DFT results

crystal	symmetry	theory	volume [Å³/atom]	experiment
copper niobium oxide (CuNbO$_3$)	C2/m	r²SCAN+rVV10	13	volume = 13.54 Å³/atom (diffraction)
Pr2NiSn6	Amm2	DFT-r2SCAN	26	-
strontium lutetium copper sulfide (SrLuCuS$_3$)	Cmcm	r²SCAN+rVV10	21	volume = 21.15 Å³/atom (298 K, diffraction)
TaNb$_4$Se$_2$S$_2$	C2/m	DFT-r2SCAN	18	-